First-principles data

Fe2MnGa in Fm-3m | optB88-vdW | volume: 11.4 Å³ per atom
cubic silver phosphate | HSEsol | volume: 13.3 Å³ per atom; vs lab value: volume = 13.68 Å³/atom (diffraction)
B2 ruthenium aluminide | rVV10 | stiffness matrix element C33: 309 GPa | stiffness matrix element C44: 121 GPa | stiffness matrix element C66: 121 GPa
corundum-type Nb2Co4O9 | B3LYP (remark: in its own antiferromagnetic order) | magnetic moment: 0.00 Bohr magnetons per atom
beta-AgI in P63mc | RPBE | modulus of elasticity in shear (isotropic): 5.92 GPa | polycrystalline elastic modulus E: 16.1 GPa | ν_iso: 0.361 | stiffness matrix element C11: 27.7 GPa | stiffness matrix element C12: 16.5 GPa | stiffness matrix element C13: 13.4 GPa; vs lab value: shear modulus = 4.4 GPa (β), Young's modulus = 12 GPa (β), Poisson's ratio = 0.413 (wurtzite, 298 K, Hill average of measured single-crystal constants, ultrasonic pulse), C11 = 29.3 GPa (β, single crystal, 298 K, constant electric field), C12 = 21.3 GPa (β, single crystal, 298 K, constant electric field), C13 = 19.6 GPa (β, single crystal, 298 K, constant electric field)
titanium trisulfide (TiS3) in P21/m, No. 11 | r2SCAN+D3 | volume: 18.4 Å³ per atom; vs lab value: volume = 18.12 Å³/atom (293 K, diffraction)
cadmium thiogallate (CdGa2S4) | optB88-vdW | volume: 22.9 Å³ per atom; vs lab value: volume = 22.37 Å³/atom (diffraction)
niobium nitride (NbN) in Fm-3m, No. 225 | BLYP | modulus of elasticity in shear (isotropic): 112 GPa | polycrystalline elastic modulus E: 296 GPa | ν_iso: 0.324 | stiffness matrix element C11: 579 GPa | stiffness matrix element C12: 130 GPa | stiffness matrix element C13: 130 GPa; vs lab value: shear modulus = 165 GPa (Voigt average of elastic constants measured by neutron scattering), Young's modulus = 400 GPa (sound velocity), Poisson's ratio = 0.26 (sound velocity), C11 = 608 GPa (295 K, neutron scattering), C12 = 134 GPa (295 K, neutron scattering)